Simulation summary

Formula & Space group & Theory & Result & measured \\
\hline
cubic perovskite BaSiO3 & - & r2SCAN+rVV10 & density 6.56 g/cm³; energy above competing phases 456 meV/atom; cohesive energy 5.94 eV/atom & BaSiO3 (orthorhombic, P212121): density = 4.399 g/cm³ (298 K) \\
MgInPO4 & R-3 & r2SCAN+rVV10 & formation energy -2.35 eV/atom & - \\
antiperovskite Sc3InN & - & GGA-PBEsol & phonon-limited resistivity at 300 K 19.5 μΩ cm & - \\
Tl4SrS3 & I4/mcm, #140 & r2SCAN+rVV10 & formation energy -0.86 eV/atom & - \\
Cs2W3O9(TeO3) & P63, #173 & r²SCAN & volume 16.3 Å³/atom & volume = 16.03 Å³/atom (296 K, diffraction) \\
Rb2PdH6 & Fm-3m, #225 & HSE & calculated band gap 4.50 eV & - \\
In2GeSiO6 & P-31c, #163 & HSE & formation energy -1.92 eV/atom & - \\
Ti2NH & R-3m & r²SCAN & calculated band gap 0.00 eV & - \\